{"formula": "MoS4Zr", "sg": "Cmmm, orthorhombic", "case": "at 1 GPa", "xc": "GFN1-xTB (tight binding)", "remark": "doubtful: it relaxed to a cell whose proportions differ from the given one's by over 8%", "density of states within about 0.2 eV of the Fermi level [states/eV per atom]": 1.387}
{"formula": "Co3NiGe2Si2", "sg": "Pm", "case": "on the lattice of Pt3NiGe2Si2", "xc": "PBEsol", "density of states within about 0.2 eV of the Fermi level [states/eV per atom]": 0.610}
{"formula": "titanium (Ti)", "sg": "P6/mmm, hexagonal", "xc": "PBE", "density of states within about 0.2 eV of the Fermi level [states/eV per atom]": 0.962, "mean Fermi velocity [10⁵ m/s]": 2.178, "Drude plasma energy (mean over directions) [eV]": 2.929, "Drude plasma energy (in the basal plane) [eV]": 2.896, "Drude plasma energy (along c) [eV]": 2.994, "resistivity times mean free path, ρλ (mean over directions) [10⁻¹⁶ Ω m²]": 16.37, "expt.": "Ti (P63/mmc): plasma energy = 2.52 eV (Drude fit by eye to infrared optical constants)"}
{"formula": "AlAuIn", "sg": "F-43m, cubic", "xc": "PBE", "density of states within about 0.2 eV of the Fermi level [states/eV per atom]": 0.313, "mean Fermi velocity [10⁵ m/s]": 11.58, "shear modulus (Hill average) [GPa]": 23.22, "Young's modulus (Hill average) [GPa]": 63.29, "elastic constant C11 [GPa]": 101.3, "elastic constant C12 [GPa]": 64.55}
{"formula": "N2WZr", "sg": "P4/mmm, tetragonal", "xc": "rSCAN", "density of states within about 0.2 eV of the Fermi level [states/eV per atom]": 0.547, "mean Fermi velocity [10⁵ m/s]": 6.058}
{"formula": "C2NbTa", "sg": "P4/mmm, tetragonal", "xc": "PBEsol", "density of states within about 0.2 eV of the Fermi level [states/eV per atom]": 0.330, "mean Fermi velocity [10⁵ m/s]": 8.658, "shear modulus (Hill average) [GPa]": 209.2, "Young's modulus (Hill average) [GPa]": 519.0, "elastic constant C11 [GPa]": 593.7, "elastic constant C12 [GPa]": 253.0}
{"formula": "CoFeNi2", "sg": "Cmmm, orthorhombic", "case": "on the lattice of FeCoPt2", "xc": "PBE", "density of states within about 0.2 eV of the Fermi level [states/eV per atom]": 1.021, "mean Fermi velocity [10⁵ m/s]": 2.727, "spin polarisation near the Fermi level [%]": -66.42, "largest spin moment on one atom [μB]": 2.989, "Drude plasma energy (mean over directions) [eV]": 5.791, "resistivity times mean free path, ρλ (mean over directions) [10⁻¹⁶ Ω m²]": 9.146}
{"formula": "Ge2SiC", "sg": "P-4m2", "xc": "PBEsol", "density of states within about 0.2 eV of the Fermi level [states/eV per atom]": 0.074}
{"formula": "ScTaIr6B", "sg": "F-43m", "xc": "PBE", "density of states within about 0.2 eV of the Fermi level [states/eV per atom]": 0.376}
{"formula": "HfPt2Si", "sg": "P2_1/m, monoclinic", "xc": "PBE", "density of states within about 0.2 eV of the Fermi level [states/eV per atom]": 0.424}
{"formula": "C4Cr3Nb3", "sg": "P-3m1, trigonal", "case": "at 5 GPa", "xc": "PBEsol", "remark": "doubtful", "density of states within about 0.2 eV of the Fermi level [states/eV per atom]": 0.940}
{"formula": "rhenium ditelluride (ReTe2)", "sg": "P6_3/mmc, hexagonal", "xc": "r2SCAN", "density of states within about 0.2 eV of the Fermi level [states/eV per atom]": 0.798}
{"formula": "CuAl2-type NiZr2", "case": "-1.5% biaxial strain in the (100) plane", "xc": "PBEsol", "density of states within about 0.2 eV of the Fermi level [states/eV per atom]": 1.023, "energy relative to the unstrained cell [meV/atom]": 3.564, "mean in-plane stress, positive in tension [GPa]": -2.086}
{"formula": "BiCuInZr", "sg": "P4/nmm, tetragonal", "case": "+1% biaxial strain in the (001) plane", "xc": "PBE", "density of states within about 0.2 eV of the Fermi level [states/eV per atom]": 0.464, "energy relative to the unstrained cell [meV/atom]": 1.560}
{"formula": "N3Ta2Ti", "sg": "P-6m2, hexagonal", "case": "at 4 GPa", "xc": "PBE", "remark": "doubtful: the average over energy may be far from the value at the Fermi level itself, and can even change the other way", "density of states within about 0.2 eV of the Fermi level [states/eV per atom]": 0.412}
{"formula": "Ag5CuSn2", "sg": "Pmm2, orthorhombic", "xc": "r2SCAN+rVV10", "density of states within about 0.2 eV of the Fermi level [states/eV per atom]": 0.283}